{"formula": "CoRh", "sg": "P6̄m2", "xc": "LAK", "magnetization M [μB per atom]": 1.42}
{"formula": "defect chalcopyrite cadmium selenogallate", "case": "+2% biaxial strain parallel to (110)", "xc": "HSE06@PBE", "theoretical electronic band gap [eV]": 2.10, "observed": "unstrained CdGa2Se4 (I-4): band gap 2.47 eV (powder, 295 K, diffuse reflectance)"}
{"formula": "CuAu-ordered Ga₀.₅Al₀.₅N", "xc": "PBE+D3(BJ)", "min. optical phonon freq. at Γ (imag. as negative) [cm⁻¹]": 250.6}
{"formula": "TiPtNi₂Si₄", "sg": "Pm", "xc": "GGA-PBEsol", "lattice parameter along the a axis [angstrom]": 5.635, "unit-cell parameter b [angstrom]": 3.076, "length of lattice vector c [angstrom]": 6.165, "mass density [g/cm3]": 7.345, "average nearest-neighbor distance [angstrom]": 2.362, "β angle of the conventional unit cell [deg]": 90.92}
{"formula": "Li₄ScNbN₄", "sg": "P2/m", "case": "-2% strain applied along the [100] axis", "xc": "GGA-PBEsol", "cell volume per atom [Å3/atom]": 9.2}
{"formula": "Sb₂OS₂ (antimony oxysulfide)", "case": "ultrathin sheet, in-plane uniaxial ε = +4.8%, ⊥ shortest lattice translation", "xc": "r²SCAN", "in-plane strain perpendicular to the loading direction [%]": -0.608}
{"formula": "Sn2ZrTiO6", "sg": "P4mm", "xc": "GGA-PBEsol", "cell volume per atom [Å3/atom]": 13.4}
{"formula": "Sc₃CoC₄", "sg": "Immm", "xc": "GGA-PBEsol", "cell volume per atom [Å3/atom]": 10.8, "observed": "volume 11.11 Å³/atom (293 K, diffraction)"}